Calculated properties

Co₃AsO₈ in R3̄m; r²SCAN; cell length a: 5.587 Å; lattice parameter c: 13.68 Å
CaY3Si8 in P-4m2, neutral Y vacancy (site 2 of 2), 48-atom cell; r2SCAN+SOC; electronic density of states near the Fermi level (within about 0.4 eV): 0.334 states/eV per atom
La2AsTe in P4/mmm, (110) surface, 6.3 Å film; HSE; electronic density of states near the Fermi level (within about 0.2 eV): 0.405 states/eV per atom
YSc₂Rh₃ in P4/mmm, Ir_Rh center (13-fold site), substitution level 1/12; rMS-RPBEl; electronic density of states near the Fermi level (within about 0.4 eV): 0.412 states/eV per atom
MnPtTe₄ in P2/m; BEEF-vdW; electronic density of states near the Fermi level (within about 0.4 eV): 0.537 states/eV per atom; spin polarization near E_F: -30.73 %; maximum site-projected spin moment: 2.648 μ_B
ordered MoAs₀.₅P₀.₅ in Pmc2₁; r²SCAN; formation energy from the elements: -0.42 eV atom⁻¹
ScHfIr2 in P4/mmm, Ag substituting for Ir, 1 in 16; r²SCAN; cell length a: 3.178 Å; lattice parameter c: 6.819 Å; average of the 14 shortest interatomic distances from the doping site: 3.033 Å; relative change in volume per atom: 1.013 %
ZrSiO4 in I41/amd, Rh substituting for Zr, 1 in 6; HSE; calculated largest energy gap near the Fermi level: 2.132 eV; calculated HOMO-LUMO gap: 1.462 eV; net μ_spin per cell: 3 μ_B; maximum site-projected spin moment: 1.735 μ_B; vs lab value: undoped ZrSiO4 (I41/amd): band gap 7.1 eV (estimate from synchrotron-excited luminescence spectra)
Co₂Ni₃Al₂(001) slab in C2/m, thickness t = 11.2 Å; HSE (remark: doubtful: it includes the strain energy of another functional's geometry); E_surf: 2.07 J m-2
half-Heusler HfPtPb in F-43m; HSE (remark: doubtful: it includes the strain energy of another functional's geometry); formation energy from the elements: -0.87 eV atom⁻¹
Ag₃SiTe₄ in Pmn2₁, V_Ag× center (site 1 of 2), vs. pure elements, 32 atoms/cell; r²SCAN (remark: doubtful: it includes the strain energy of another functional's geometry); E_form: 0.61 eV
Fe₂Bi₅O₁₂ in P1̄, Se_O center (site 3 of 4), substitution level 1/24; PBEsol+DMFT (remark: not the ground state); long-time d-shell moment in the paramagnet (maximum over sites): 3.841 μ_B; instantaneous d-shell moment (maximum over sites): 3.960 μ_B
Ti₃Ni₃Ge₂Si in P6̄2m; PET-OMat-S (machine-learned potential); formation energy from the elements: -0.69 eV atom⁻¹
WMoGe2, (11-20) film, about 10 Å thick, with Si for the outermost Ge; GGA-PBEsol; electronic density of states near the Fermi level (within about 0.2 eV): 0.606 states/eV per atom
ordered Mg₀.₇₅Zn₀.₂₅O in P4/nmm, F_O center (site 1 of 4), 12.5% F-doped; r2SCAN+D3(BJ); calculated largest energy gap near the Fermi level: 1.532 eV; calculated HOMO-LUMO gap: 0.000 eV
Ag₂SiSe₃(010) slab in P2₁/c, thickness t = 3.4 Å; GGA-PBEsol; calculated band gap: 1.66 eV
LiH₃Se₂O₆ in Pc, V_O× center (site 3 of 6), vs. pure elements, 48 atoms/cell; DFT-LDA (remark: doubtful: it includes the strain energy of another functional's geometry); E_form: 2.71 eV
Y2Au2Bi in P4/mbm, (100) surface, 3.9 Å film; optB88-vdW; work function φ: 4.52 eV
V₄Mo₅ in C2/m; vdW-DF2; cell volume per atom: 15.5 Å3/atom
UOS(100) slab in P4/nmm, thickness t = 3.7 Å; HSE (remark: doubtful: it includes the strain energy of another functional's geometry); E_surf: 0.44 J m-2
TiCrAlC(112̄0) slab in P6̄m2, thickness t = 4.4 Å; HSE; calculated band gap: 0.00 eV
Zr8C3N2 in C2/m; HSE; electronic density of states near the Fermi level (within about 0.4 eV): 0.322 states/eV per atom
Hf₄FePt in P4/mcc; r2SCAN+rVV10; formation energy from the elements: -0.41 eV atom⁻¹
Hf₂TaMoSi₂(110) slab in Pmc2₁, thickness t = 9.7 Å; HSE; calculated band gap: 0.00 eV
PtGeTe in P213, (001) surface, 12.5 Å film; r²SCAN; work function φ: 4.80 eV
ZnSiO₃ in Ibam, Cu_Si center, substitution level 1/8; HSE (remark: doubtful: it includes the strain energy of another functional's geometry); energy of substitution: 11.27 eV
Ti₃CrN₄ in R3̄m, V_Ti× center (site 2 of 2), 32 atoms/cell; HSEsol; net μ_spin per cell: 10.6 μ_B; maximum site-projected spin moment: 2.435 μ_B
ordered Hf₀.₇₅Ti₀.₂₅S₂ in R3̄m, 2D slab, N = 3 layers; rVV10; valence band maximum below the vacuum level: 6.39 eV
ZrMoHfTaC₂N₂ in C2/m; HSE; calculated band gap: 0.00 eV
Ti2Nb2CN3 in P4/mmm, (110) surface, 6.5 Å film; HISS (remark: doubtful); electronic density of states near the Fermi level (within about 0.2 eV): 0.304 states/eV per atom
La₂Fe₂GeSi in P4mm, Ga_Si center, substitution level 1/4; GGA-PBEsol; energy of substitution: 1.09 eV
Al6P2As3Sb in P3m1, Sn substituting for As (site 3 of 3), 1 in 9; GGA-PBEsol (remark: doubtful); net μ_spin per cell: 0.234 μ_B; maximum site-projected spin moment: 0.028 μ_B